When double perovskite Sr2AlNbO6 is calculated with DFT-PBEsol, the calculated band gap is 3.05 eV.
We ran DFT-PBEsol on niobium boride (Nb3B4) [Immm] (under +4.5% shear between [010] and [001]) and found that its calculated band gap is 0.00 eV. In experiments on unstrained Nb3B4 (Immm), the band gap is 0 eV (metallic, no gap).
When the Hf-Ru-Ni-Zn compound HfRuNiZn [Pmmm] is calculated with HISS, the calculated band gap is 0.00 eV.
We ran optB88-vdW on zirconium carbide (Zr2C) [P-3m1] (constrained to the Ta2C lattice) and found that its calculated band gap is 0.00 eV.
When the Ba-Al-Sn compound Ba2Al7Sn [P-4m2] is calculated with optB88-vdW, the calculated band gap is 0.00 eV.
We ran HSE12s on the Ti-Pb compound Ti3Pb [P63/mmc] and found that its calculated band gap is 0.00 eV.
We ran DFT-HSE06 on silver aluminum sulfide (AgAlS2) [P3m1] and found that its calculated band gap is 2.85 eV. When AgAlS2 (I-42d) is measured, the band gap is 3.13 eV (single crystal, room-temperature gap).
We ran DFT-PBEsol on the Mg-Ta-Ir compound MgTaIr2 [Pmmm] and found that its calculated band gap is 0.00 eV.
We ran WC on rubidium sodium silver telluride (RbNaAg2Te2) [P-3m1] and found that its calculated band gap is 0.47 eV.
When In4NP2Bi [Pmm2] is calculated with DFT-r2SCAN, the calculated band gap is 0.00 eV.
When zinc-blende BeS [F-43m] (uniaxial strain ε = -1% along [001]) is calculated with DFT-HSE06, the calculated band gap is 4.04 eV. As measured, unstrained BeS (F-43m) has a band gap of 5.5 eV.
When the Sc-Ni compound ScNi [Pm-3m] is calculated with PBEsol+DMFT, the calculated band gap is 0.00 eV.
We ran DFT-HSE06 on Ag2TeI4 [I4/m] (-0.8% biaxial strain in the (100) plane) and found that its calculated band gap is 2.43 eV.
We ran GLLB-SC on CaF2 [Fm-3m] (+1.5% uniaxial strain along [110], other dimensions held) and found that its calculated band gap is 12.87 eV. Measurements on unstrained CaF2 (Fm-3m) find a band gap of 12.0 eV.
When In2Si2O7 [P21/c] is calculated with optB88-vdW, the calculated band gap is 3.00 eV.
When Sb3O4I [P4/mmm] is calculated with r2SCANh, the calculated band gap is 1.51 eV.
When Mg2CdZnS4 [I-42m] is calculated with DFT-HSE06, the calculated band gap is 3.44 eV.
We ran DFT-HSE06 on manganese zinc carbide (Mn3ZnC) [Pm-3m] ((110)-plane biaxial strain: -2.4%) and found that its calculated band gap is 0.00 eV.
When the Mg-Y-Co compound Mg2YCo2 [I4/mmm] is calculated with r2SCAN+SOC, the calculated band gap is 0.00 eV.
When tantalum antimonide (TaSb2) [Immm] is calculated with DFT-HSE06, the calculated band gap is 0.00 eV. When TaSb2 (C2/m) is measured, the band gap is 0 eV (a metal, no gap).
We ran GW (G₀W₀@r2SCAN) on Cu2CrInO4 [C2/m] (remark: not the ground state) and found that its calculated band gap is 1.87 eV.
We ran DFT-PBEsol on indium gallium aluminum arsenide (InGaAlAs3) [P3m1] and found that its calculated band gap is 0.16 eV.
When lithium zirconium selenide (Li2ZrSe3) [C2/m] is calculated with evGW0@r2SCAN, the calculated band gap is 2.04 eV.
When LaNaS2 [R3m] (on the lattice of LaInS2) is calculated with DFT-HSE06, the calculated band gap is 3.66 eV.